* InSbSTe₂ [R3m], nanosheet, 1 layer: HSE06@PBE theoretical smallest valence-to-conduction band gap at the same k-point 1.411 eV
* IrPt [R3̄m]: r2SCAN meta-GGA lattice parameter along the a axis 2.763 Å, lattice constant c 13.42 Å
* KAlF₄ [I4̄m2], (100) surface, 7.3 Å film: HSE06@PBE electron affinity 2.37 eV
* Mo, (001)-oriented film, about 8 Å thick, with W for the outermost Mo: GGA-PBE mean density of states in a window of roughly ±0.2 eV centred on E_F 1.326 states/eV per atom
* BeF2 [P6222], (10-11) surface, 10.0 Å film: r2SCAN meta-GGA specific surface energy 0.70 J/m^2
* Ga₂AlAs₃ [Imm2]: PBE0@PBE theoretical band-gap energy 2.24 eV
* TaNbP2 [Cm], (010) surface, 8.3 Å film: GGA-PBEsol mean nearest-neighbor separation 2.457 Å, slab thickness between the outermost nuclei 6.633 Å, separation of the closest pair of atoms 2.371 Å
* GeSi₄ [C2/m]: GGA-PBE average volume per atom 21.1 Å3/atom
* γ-InSe, nanosheet, 2 layers: r²SCAN+D3(BJ) electron affinity 4.41 eV [experiment: InSe (layered, R3m): electron affinity = 4.45 eV (few layers)]
* ScYO₃ [C2/m], (100) surface, 5.8 Å film: RPBE (remark: doubtful: it includes the strain energy of another functional's geometry) specific surface energy 0.65 J/m^2
* Sc₂TiSiO₇ [Cm], (010) surface, 12.9 Å film: SevenNet-l3i5 (machine-learned potential) specific surface energy 1.19 J/m^2
* In₂Ga₃Sb₅ [C2], neutral In antisite on the Ga site (InGa) (site 1 of 2), 30-atom cell: GGA-PBE theoretical gap between the highest occupied and lowest unoccupied levels 0.000 eV